Calculated properties

Within rev-vdW-DF2, a sheet of PbBr2 (Cmce) (2 layers) is found to have a calculated smallest direct gap of 2.728 eV. In experiments on bulk PbBr2 (Pnma), the optical gap is 3.93 eV (8 K, two-photon excitation spectroscopy).

Within PBE, wolframite-type ZnWO4(001) surface (5.0 Å slab) is found to have a mean distance to the nearest neighbour of 1.818 Å, a distance between the film's outermost nuclei of 4.270 Å and a shortest distance between two atoms of 1.797 Å.

Within LDA, trigonal Cu1 P3 Si2(11-20) surface (#156) (7.5 Å slab) (remark: doubtful: it includes the strain energy of another functional's geometry) is found to have a surface energy of 0.86 J/m2.

Within PW91, a slab model of the (010) surface of Hf1 O4 Sn1 (approximately 7 Å in thickness, {100}-oriented with respect to the parent tetragonal axes) is found to have a calculated band gap of 2.33 eV.